Within vdW-DF-cx, hexagonal CoMnGe (+3% uniaxial strain along [11-20]) is found to have a density of states within about 0.2 eV of the Fermi energy of 0.768 states/eV per atom, a spin polarization near the Fermi level of -6.81 %, a highest spin magnetic moment among all atomic sites of 2.476 μ_B, an energy relative to the unstrained structure of 7.973 meV/atom and a longitudinal stress in uniaxial tension (+) or compression (−) of 7.166 GPa. When CoMnGe (hexagonal Ni2In-type, P63/mmc) is measured, the ordered moment is 2.4 μB (for Mn, NMR). Within hybrid DFT (HSE06), ordered In0.4Ga0.6As0.4Sb0.6 (R3m, #160) (+1% biaxial strain in the (10-10) plane) is found to have an atomic volume of 29.3 Å3/atom. AlKSi (P63/mmc, #194) was studied in DFT (PBEsol), where its lowest zone-centre optic mode frequency (negative when imaginary) equals 67.10 1/cm. Sb2Te3 (C2/m, #12) was studied in r2SCAN+D3(BJ), where its a-axis length equals 7.416 Å, its lattice parameter b equals 4.277 Å, its lattice parameter c equals 10.63 Å, its density ρ equals 6.346 g/cc, its mean nearest-neighbour (NN) spacing equals 3.028 Å and its mean bond length at the Sb site for 6-fold coordination equals 3.080 Å. In the lab, Sb2Te3 (R-3m) shows a density of 6.52 g/cm³. Within r2SCAN+D3(BJ), TaCsOI3Br (P1, #1) is found to have a lowest zone-centre optic mode frequency (negative when imaginary) of 37.76 1/cm, an orientationally averaged electronic relative permittivity ε_r,∞ of 4.633 and a n_avg (long-wavelength limit, mean over directions) of 2.152. CuInSe2 (P-4m2) was studied in DFT (PBEsol), where its ΔH_f equals -0.40 eV/atom. In the lab, CuInSe2 (I-42d) shows a formation enthalpy of -200 kJ/mol. BiN2F5 (Immm) was studied in DFT (LDA) (remark: doubtful: it relaxed to a cell whose proportions differ from the given one's by over 8%; without LO-TO splitting), where its top zone-centre optical mode equals 2306 1/cm. Within DFT (PBEsol), Ga2SiO5 (Pnnm, #58) is found to have an orientationally averaged effective hole mass (harmonic average) of 4.061 m_e, a VRH shear modulus G of 66.96 GPa, a Hill-averaged Young's modulus of 172.6 GPa, a maximum phonon frequency at Γ (simulation cell) of 1037 1/cm, a Poisson's ratio ν_H in the Hill approximation of 0.289 and an aggregate compressional wave velocity V_P of 7.173 km/s.